Cu (copper) (space group Fm-3m, no. 225) was studied in PBE, where its V/N equals 12.0 A^3/atom. In experiments on it, the volume is 11.50 Å³/atom (diffraction).

thortveitite-type indium pyrosilicate (+1% biaxial strain in the (001) plane) was studied in PET-MAD-S 1.6 (machine-learned potential), where its V/N equals 12.1 A^3/atom. When unstrained In2Si2O7 (C2/m) is measured, the volume is 11.89 Å³/atom (300 K, diffraction).

ordered Pt$_{2}$Ge$_{1.5}$Si$_{1.5}$ (space group P-6m2, no. 187) was studied in r2SCAN, where its V/N equals 16.8 A^3/atom.

BaMnO$_{5}$Tm$_{2}$ (space group I4/mcm, no. 140) was studied in PBE+U, where its V/N equals 13.8 A^3/atom.

Within MACE-MPA-0 (machine-learned potential), vacancy-ordered double perovskite K2TiCl6 (space group Fm-3m) is found to have a V/N of 28.9 A^3/atom. In the lab, it shows a volume of 26.08 Å³/atom (diffraction).

double perovskite AlO$_{6}$SbSr$_{2}$ (at 10 GPa) was studied in PBE, where its V/N equals 11.5 A^3/atom.

Within PBEsol, Mo2SiGe3 (space group Pm) is found to have a V/N of 15.1 A^3/atom.

Within PBE, Bi$_{2}$Ga$_{2}$InP (space group I-4m2, no. 119) is found to have a V/N of 31.4 A^3/atom.

Co$_{2}$NiRuSi$_{8}$ (space group C2/m, no. 12) (-0.5% biaxial strain in the (010) plane) was studied in GFN1-xTB (tight binding), where its V/N equals 14.5 A^3/atom.

TaMo3As4 (space group Cmc21) was studied in PBE, where its V/N equals 16.8 A^3/atom.

Within PET-OMat-S (machine-learned potential), face-centered cubic elemental tin is found to have a V/N of 28.0 A^3/atom. In the lab, Sn (I41/amd) shows a volume of 27.05 Å³/atom (diffraction).

LiTaO$_{3}$ (lithium metatantalate) (space group Cmcm, no. 63) was studied in r2SCAN, where its V/N equals 14.0 A^3/atom. Experimentally, LiTaO3 (R3c) has a volume of 10.56 Å³/atom (diffraction).